First-principles data

When hexagonal MgAg3 [P6_3/mmc] is calculated with DFT (PBEsol), the atomic volume is 16.9 Å³/atom. As measured, MgAg3 (Pm-3m) has a volume of 17.34 Å³/atom (diffraction).